Computed values

We ran MACE-MPA-0 (machine-learned potential) on cubic AlNiMnW [No. 216] and found that its formation energy is -0.1 eV per atom.
We ran MS2 on orthorhombic WSiC2 [No. 26] (remark: doubtful: it includes the strain energy of another functional's geometry) and found that its formation energy is 0.4 eV per atom.
We ran GGA-PBEsol on half-Heusler IrTiSb and found that its hole mass (harmonic mean over directions) is 0.574 m_e, its shear modulus (Hill average) is 67.04 GPa, its Young's modulus (Hill average) is 178.1 GPa, its elastic constant C11 is 252.3 GPa and its elastic constant C12 is 133.1 GPa.
We ran HSEsol on orthorhombic RhRuMo3Nb3 [No. 25] and found that its volume is 16 Å³ per atom.
We ran GGA-PBEsol on tetragonal RuHf2 [No. 139] and found that its calculated band gap is 0.0 eV.
We ran GGA-PBEsol on tetragonal CuAgCaSi2 [No. 119] (remark: without LO-TO splitting) and found that its highest zone-center phonon frequency is 439 cm⁻¹.
When Ti2Au4Ni2B [I4/mmm] is calculated with r²SCAN, the density is 12.59 g/cm³, the mean distance to the nearest neighbour is 2.246 Å, the lattice constant a is 6.015 Å, the lattice constant c is 7.374 Å and the mean distance from the Au site to its first shell of neighbours is 2.201 Å.
We ran r²SCAN on In4N3P [P3m1] and found that its volume is 18 Å³ per atom.
When tetragonal MoV4C4 [No. 87] is calculated with r²SCAN, the formation energy is -0.6 eV per atom.
We ran GGA-PBEsol on Ga2BP3 [P3m1] and found that its bulk modulus is 100 GPa.
We ran HSEsol on rhombohedral Ge5Si3 [No. 160] (+1.2% uniaxial strain along [11-20]) and found that its calculated band gap is 0.9 eV.
We ran GGA-PBEsol on orthorhombic BeSiP2 [No. 33] and found that its transverse speed of sound in a polycrystal is 5.262 km/s and its elastic Debye temperature is 680.7 K.
When cubic Ni3FeS4 [No. 215] is calculated with MACE-MPA-0 (machine-learned potential), the shear modulus (Hill average) is 22.87 GPa, the Young's modulus (Hill average) is 60.68 GPa, the elastic constant C11 is 109.3 GPa, the elastic constant C12 is 32.96 GPa, the elastic constant C44 is 16.01 GPa and the Poisson's ratio (Hill average) is 0.327.
When cubic CaMg3 [No. 221] (on the lattice of Mg3Y) is calculated with WC, the lowest optical phonon at the zone centre (negative if imaginary) is 163.5 cm⁻¹.
When L12 Pd3Pt (-3% biaxial strain in the (001) plane, other dimensions held) is calculated with DFT-LDA (remark: without LO-TO splitting), the highest zone-center phonon frequency is 272 cm⁻¹.
We ran vdW-DF-cx on zinc-blende indium phosphide (+3.6% shear strain between [001] and [110]) (remark: without LO-TO splitting) and found that its highest zone-center phonon frequency is 300 cm⁻¹. In experiments on unstrained InP (zinc blende (B3), F-43m), the highest zone-centre phonon is 306.9 cm⁻¹ (confocal micro-Raman).